Task: estimate the r²SCAN+D3(BJ) result for BaCuSeF [P4/nmm, No. 129].
Answer: electron effective mass m* 0.42 m₀

Q: What does HLE16 give for cubic PbHfO3 [Pm-3m]?
A: The electron effective mass m* is 0.38 m₀.

Task: estimate the MGGAC result for SiF4 [C2/c].
Answer: electron effective mass m* 0.63 m₀

Q: What does r²SCAN give for Pb₅SnS₃Te₃ [P3m1, No. 156] (-2.4% [0001] uniaxial strain)?
A: The electron effective mass m* is 0.27 m₀.

Task: estimate the GGA-PBEsol result for ordered Zr₀.₅Ti₀.₅O₂ [I4₁md, No. 109] (at 3 GPa).
Answer: electron effective mass m* 1.09 m₀

Task: estimate the GLLB-SC result for K₄HgP₂ [R3̄m, No. 166].
Answer: electron effective mass m* 0.38 m₀

Q: What does GGA-PBEsol give for ordered Ba₀.₂Ca₀.₈Te₀.₆Se₀.₄ [Cm, No. 8] (biaxial ε∥ = +2.4%, (010) plane) (remark: doubtful)?
A: The electron effective mass m* is 0.37 m₀.

Q: What does HSE12 give for NaSr₂Ca₂B₃N₆ [Fmmm, No. 69]?
A: The electron effective mass m* is 0.38 m₀.

Task: estimate the r²SCAN+rVV10 result for CaOF [C2/m, No. 12] (biaxial ε∥ = +3.6%, (001) plane).
Answer: electron effective mass m* 1.25 m₀

Task: estimate the r²SCAN result for cubic CdSe [F4̄3m, No. 216] (biaxial ε∥ = +2.4%, (110) plane).
Answer: electron effective mass m* 0.09 m₀
In the lab, CdSe (F-43m) shows an electron mass of 0.119 m_e (film, doped, 10.5 nm, 4.2 K, cyclotron resonance).

Q: What does GGA-PBEsol give for Ba2CdN2 [I4/mmm] (+1% uniaxial strain along [110]) (remark: doubtful: the gap is so narrow that the bands may be inverted)?
A: The electron effective mass m* is 0.80 m₀.

Q: What does TPSS give for MgSnPAs [I2₁2₁2₁, No. 24]?
A: The electron effective mass m* is 0.10 m₀.